Within HSEsol, CSe2 in P42/mnm (+2.25% shear strain between [110] and [001]) is found to have a computed energy gap of 3.21 eV.
C2H2N6O4 in P21/c (at 4.5 GPa) was studied in r2SCAN+D4, where its V/N equals 9.2 Å^3/atom. Experiment gives C2H2N6O4 (P21/c) at ambient pressure a volume of 11.47 Å³/atom (293 K, diffraction).